First-principles data

Within HSE, a substitutional Cd impurity at the Mo site (CdMo) in wolframite-type MoMgO4 in No. 13 (1 of 4 replaced) is found to have a theoretical max. energy gap near E_F of 2.123 eV, a theoretical HOMO-LUMO gap of 2.123 eV, a net spin magnetic moment per cell of 4 μB and a maximum spin magnetic moment on a single atom of 0.868 μB. Experimentally, MoMgO4 (C2/m) has an optical gap of 4.97 eV (the energy at which the edge's Urbach tails converge, from 100 to 500 K, by optical absorption, on a single crystal).
VMnMgP2O8F2 in No. 2 was studied in revPBE0 (remark: doubtful), where its theoretical max. energy gap near E_F equals 1.633 eV.